Calculated properties

Task: estimate the PET-OMAD-S (machine-learned potential) result for Ca₆SeTe₃S₂ [C2].
Answer: volume 27.1 Å³/atom

Q: What does DFT (PBEsol) give for chalcopyrite ZnSnAs2 [I-42d]?
A: The highest zone-centre vibration of the computed cell is 238.6 cm⁻¹.

Q: What does r2SCAN meta-GGA give for LuCoBN [P4/nmm] (constrained to the YCoBN lattice)?
A: The resistivity from phonons at 300 K (in the basal plane) is 16.60 μΩ cm, the resistivity from phonons at 300 K (along c) is 20.73 μΩ cm, the electron-phonon coupling constant λ is 0.124 and the electrons' mean free path at 300 K is 20.91 nm.

Task: estimate the DFT (PBEsol) result for TiMo₂B₄ [Immm].
Answer: lowest optical phonon at the zone centre (negative if imaginary) 201.4 cm⁻¹, electron-phonon coupling constant λ 0.406 and electrons' mean free path at 300 K 8.352 nm

Q: What does DFT (PBEsol) give for PbGe₃ [R3m]?
A: The formation energy is 0.20 eV/atom.

Task: estimate the HSE06 hybrid DFT result for Ta2WGeSi5 [C2].
Answer: theoretical band gap 0.00 eV

Task: estimate the DFT (PBEsol) result for LuIrSi₃ [I4mm].
Answer: lowest optical phonon at the zone centre (negative if imaginary) 81.35 cm⁻¹

Task: estimate the rMS-RPBEl result for HfZr4S10 [C2/m].
Answer: theoretical smallest direct gap 1.246 eV

Task: estimate the PET-OMAD-S (machine-learned potential) result for In₃Ga₂Al₂Sb₇ [I4̄m2] (remark: without LO-TO splitting).
Answer: highest zone-center phonon frequency 314 cm-1

Q: What does PET-OMat-S (machine-learned potential) give for Pd₂LiCd₅ [Cmmm]?
A: The volume is 18.6 Å³/atom.

Q: What does r2SCAN meta-GGA give for anatase titanium(IV) oxide [I4₁/amd] (+1.5% shear, axes [001] and [100]) (remark: without LO-TO splitting)?
A: The highest zone-center phonon frequency is 631 cm-1.
In experiments on unstrained TiO2 (anatase, I41/amd), the highest zone-centre phonon is 639 cm⁻¹ (powder, Raman).

Task: estimate the SCAN result for ordered YCuGe₀.₅Sn₀.₅ [P3m1].
Answer: formation energy -0.75 eV/atom